Calculated properties

DFT (LDA) run on GaSeBr (space group P2_1/m) finished: CBM effective mass = 0.32 m_e
DFT (PBEsol) run on ordered AgNa0.5Li0.5ZnSe2 (space group C222) finished: average volume per atom = 29 Å^3/atom
DFT (PBEsol) run on TaSn (space group I4/mmm), at the lattice parameters of VSn finished: intrinsic resistivity at 300 K = 70 uOhm cm
DFT (PBEsol) run on RbRhS2 (space group R-3m) finished: B0 = 72 GPa
revTPSS run on WB (space group Cmcm), on the lattice of CrB finished: average DOS within approximately ±0.2 eV of the Fermi level = 0.297 states/eV per atom, Fermi velocity averaged over the Fermi surface = 8.488 10⁵ m/s
DSH+SOC run on Ba2Lu2O5 (space group P4/mmm), (001)-plane biaxial strain: +1.5% finished: computed band-gap energy = 4.7 eV
hybrid DFT (HSE06) run on ordered In0.25Ga0.75P (space group P3m1) finished: computed direct band gap = 1.669 eV
DFT (PBEsol) run on LaMnSi (space group P4/nmm), at the lattice parameters of LaMnGe (remark: without LO-TO splitting) finished: highest optical phonon frequency at Γ = 346 cm-1
DFT (LDA) run on ordered ScSb0.2As0.8 (space group Immm) finished: average volume per atom = 20 Å^3/atom
DFT (r2SCAN) run on Al2BPAs2 (space group P3m1), (0001)-plane biaxial strain: -1% finished: computed band-gap energy = 0.7 eV
hybrid DFT (HSE06) run on ordered PbS0.8Te0.2 (space group R-3m) finished: computed band-gap energy = 0.9 eV
MS2 run on In3NAsSb (space group P3m1), +0.5% uniaxial strain along [1-100] finished: average DOS within approximately ±0.2 eV of the Fermi level = 0.167 states/eV per atom
hybrid DFT (HSE06) run on BaCdGa3 (space group I-4m2) finished: B0 = 47 GPa
PET-OMat-S+D3(BJ) (machine-learned potential) run on Ba2SrBi2 (space group P-3m1) finished: wavenumber of the lowest-lying optical phonon at the Brillouin zone centre (negative if imaginary) = 46.28 cm-1, κl,avg (300 K) = 0.850 W/m·K, κL perpendicular to c at 300 K = 0.797 W/m·K, lattice thermal conductivity κL along c at 300 K = 0.957 W/m·K, mean κ_lat of the monoisotopic crystal at T = 300 K = 0.850 W/m·K
DFT (r2SCAN) run on Ti3AlC (space group Pm-3m) finished: average DOS within approximately ±0.2 eV of the Fermi level = 0.568 states/eV per atom, VRH shear modulus G = 107.3 GPa, E_VRH = 263.7 GPa, c11 = 335.2 GPa, c12 = 75.13 GPa, c44 = 94.38 GPa; vs observed: shear modulus 83.4 GPa (powder), Young's modulus 208.9 GPa (powder)
DFT (r2SCAN) run on Hf2CuH2 (space group I4/mmm) finished: computed band-gap energy = 0.0 eV
rVV10 run on Ba2Ag2Al (space group Immm) finished: ΔHf = -0.3 eV/atom
PET-MAD-S 1.6 (machine-learned potential) run on LaAlCO (space group P6_3mc) finished: wavenumber of the lowest-lying optical phonon at the Brillouin zone centre (negative if imaginary) = 83.91 cm-1
DFT (PBEsol) run on Mg3SSeTe (space group Cm) finished: Γ-point frequency of the computational cell's topmost phonon branch = 327.3 cm-1
OFR2 run on ZrMoSe3Te (space group P3m1) (remark: doubtful: it includes the strain energy of another functional's geometry) finished: ΔHf = -0.8 eV/atom
MACE-MPA-0 (machine-learned potential) run on SrMg2La (space group P4/mmm) finished: wavenumber of the lowest-lying optical phonon at the Brillouin zone centre (negative if imaginary) = 66.47 cm-1
hybrid DFT (HSE06) run on Rb2LiIrCl6 (space group I4/m) (remark: doubtful; without LO-TO splitting) finished: highest optical phonon frequency at Γ = 335 cm-1
HISS run on AuCuGa2TeSe3 (space group Cm) finished: average volume per atom = 24 Å^3/atom
DFT (PBEsol) run on CsK2I3 (space group P-3m1) finished: computed band-gap energy = 3.8 eV
MACE-MPA-0 (machine-learned potential) run on BaBiO3 (space group R3) finished: wavenumber of the lowest-lying optical phonon at the Brillouin zone centre (negative if imaginary) = 84.37 cm-1
hybrid DFT (HSE06) run on ZnSnO3 (space group R3c), at the lattice parameters of CdSnO3 finished: computed direct band gap = 2.370 eV; vs observed: unstrained ZnSnO3 (R3c): band gap 3.4 eV
hybrid DFT (HSE06) run on BaMgIn2 (space group Fm-3m) finished: computed band-gap energy = 0.0 eV
DFT (r2SCAN) run on K2AuLiS2 (space group C2/m) finished: CBM effective mass = 0.55 m_e
PET-OMat-S (machine-learned potential) run on L12 Fe3Ga, (001)-plane biaxial strain: -2% finished: wavenumber of the lowest-lying optical phonon at the Brillouin zone centre (negative if imaginary) = 177.7 cm-1
optB88-vdW+U run on InVO2 (space group R-3m), +4.5% shear, axes [0001] and [1-100] finished: net magnetization = 0.5 μB/atom
DFT (LDA) run on zinc-blende ZnS (space group F-43m), (110)-plane biaxial strain: +0.8% finished: computed band-gap energy = 1.8 eV; vs observed: unstrained ZnS (β, F-43m): band gap 3.6 eV (0 K)
vdW-DF-C09 run on MoN (space group P6_3/mmc), under 4.5 GPa finished: average DOS within approximately ±0.2 eV of the Fermi level = 0.382 states/eV per atom